{"formula": "Zn₈S₆SeTe", "sg": "#160", "xc": "Stillinger-Weber (force field)", "minimum optical phonon frequency ω_min at the Γ point (imaginary modes negative) [cm⁻¹]": 29.74}
{"formula": "Ga₅AlP₅As", "sg": "#156", "xc": "PBEsol", "minimum optical phonon frequency ω_min at the Γ point (imaginary modes negative) [cm⁻¹]": 47.31, "direction-averaged lattice contribution to the thermal conductivity at room temperature [W/(m K)]": 53.80, "phonon thermal conductivity perpendicular to the c-axis at room temperature [W/(m K)]": 61.60, "isotropic average of the lattice thermal conductivity tensor at room temperature in the absence of isotopic disorder [W/(m K)]": 56.20}
{"formula": "Cd₂In₂O₅", "sg": "#160", "xc": "PBEsol", "minimum optical phonon frequency ω_min at the Γ point (imaginary modes negative) [cm⁻¹]": 37.76}
{"formula": "In₄Se₅S", "sg": "#8", "case": "-2.4% uniaxial strain parallel to [010]", "xc": "LDA", "elastic strain energy [meV/atom]": 3.907, "uniaxial tensile stress (negative in compression) [GPa]": -2.223}
{"formula": "LiO", "sg": "#187", "case": "strained +1.5% in shear between [0001] and [112̄0]", "expt.": "unstrained LiO (P63/mmc): optical gap 3.0 eV (powder, 295 K, UV/Vis diffuse reflectance)", "xc": "GLLB-SC", "calculated lowest direct bandgap [eV]": 4.514}
{"formula": "LaHg₃Al", "sg": "#107", "case": "ε_biax = -1% in the (001) plane", "xc": "HSE06", "remark": "without LO-TO splitting", "maximum zone-center phonon frequency (no LO-TO splitting) [cm⁻¹]": 302}
{"formula": "Cs₂ScCl₅", "sg": "#123", "xc": "PBEsol", "minimum optical phonon frequency ω_min at the Γ point (imaginary modes negative) [cm⁻¹]": 39.99, "mean high-frequency relative permittivity": 2.766, "isotropically averaged refractive index n(λ → ∞)": 1.663, "extraordinary minus ordinary refractive index": 0.063}
{"formula": "RbGeP", "sg": "R3m", "xc": "r2SCAN+D3(BJ)", "ΔHf [eV per atom]": -0.35}
{"formula": "SnGeTe₄", "sg": "#112", "xc": "PET-OMat-S (machine-learned potential)", "ΔHf [eV per atom]": -0.06}
{"formula": "Ni₂CuIn", "sg": "#47", "xc": "MS-B86bl", "ΔHf [eV per atom]": -0.01}
{"formula": "sphalerite (ZnS)", "expt.": "a = 5.41 Å (quoted from Landolt-Börnstein), density 4.1 g/cm³ (sphalerite)", "xc": "r2SCAN", "a [Å]": 5.389, "density ρ [g/cc]": 4.135, "mean nearest-neighbour (NN) spacing [Å]": 2.334, "average distance d_avg from Zn to the 4 nearest atoms [Å]": 2.334}
{"formula": "CoSnCl₅F", "sg": "#1", "xc": "HSE06", "maximum spin magnetic moment on a single atom [μB]": 2.696}
{"formula": "CuSiAsS", "sg": "#160", "xc": "r2SCAN", "bulk modulus B0 [GPa]": 85}
{"formula": "SrAuZn₂Si", "sg": "#42", "xc": "HSE12+SOC", "density of states N(E) averaged over approximately EF ± 0.4 eV [states/eV per atom]": 0.264, "enthalpy of mixing ΔH_mix from the I4mm end members SrAuZn₃ and SrAuSi₃ [meV/atom]": -98.27}
{"formula": "Cs2KCo3Se6", "sg": "C2/m", "case": "+2.4% biaxial strain in the (100) plane, other dimensions held", "xc": "PBEsol", "elastic strain energy [meV/atom]": 9.736, "direction-averaged in-plane stress σip (positive for tension) [GPa]": 2.783}
{"formula": "AgCuF₆", "sg": "#149", "case": "strained +1.2% in shear between [112̄0] and [11̄00]", "xc": "r2SCAN", "remark": "without LO-TO splitting", "maximum zone-center phonon frequency (no LO-TO splitting) [cm⁻¹]": 489}
{"formula": "ZrPbTe", "sg": "#129", "xc": "PET-OMAD-S (machine-learned potential)", "bulk modulus B0 [GPa]": 84}
{"formula": "Ta₃ZrW₂", "sg": "#123", "case": "+3% strain along [001], no Poisson relaxation", "xc": "r2SCAN", "minimum optical phonon frequency ω_min at the Γ point (imaginary modes negative) [cm⁻¹]": 55.60}
{"formula": "AlGaN₂", "sg": "#160", "case": "ε_biax = -0.8% in the (0001) plane", "xc": "PBEsol", "remark": "without LO-TO splitting", "maximum zone-center phonon frequency (no LO-TO splitting) [cm⁻¹]": 784}
{"formula": "K₂SrCdNiS₄", "sg": "#8", "xc": "PBEsol", "density of states N(E) averaged over approximately EF ± 0.4 eV [states/eV per atom]": 0.398, "near-EF spin polarization [%]": -55.12, "maximum spin magnetic moment on a single atom [μB]": 1.165, "enthalpy of mixing ΔH_mix from the C2/m end members K₂SrCd₂S₄ and K₂SrNi₂S₄ [meV/atom]": 58.96}
{"formula": "NbW₂Mo₅", "sg": "#139", "xc": "PBEsol", "minimum optical phonon frequency ω_min at the Γ point (imaginary modes negative) [cm⁻¹]": 135.6, "phonon resistivity ρph perpendicular to c at room temperature [μΩ·cm]": 4.472, "c-axis ρe-ph at room temperature [μΩ·cm]": 4.450, "dimensionless electron–phonon coupling λel-ph": 0.287, "average distance an electron travels between collisions at room temperature [nm]": 17.78}
{"formula": "V₅Ge", "sg": "#65", "case": "P = 15 GPa", "xc": "mBEEF", "calculated energy band gap [eV]": 0.00}
{"formula": "ScZn₂", "sg": "#65", "xc": "r2SCAN", "density ρ [g/cc]": 5.692, "mean nearest-neighbour (NN) spacing [Å]": 2.643, "a [Å]": 4.312, "b lattice parameter [Å]": 7.459, "unit-cell parameter c [Å]": 3.188, "shortest interatomic distance involving Zn [Å]": 2.487}
{"formula": "Li₂AgPSe₄", "sg": "#121", "xc": "r2SCAN", "hole effective mass (harmonic mean over directions) [m_e]": 0.970, "largest normal-mode wavenumber at the simulation cell's Brillouin-zone center [cm⁻¹]": 421.4}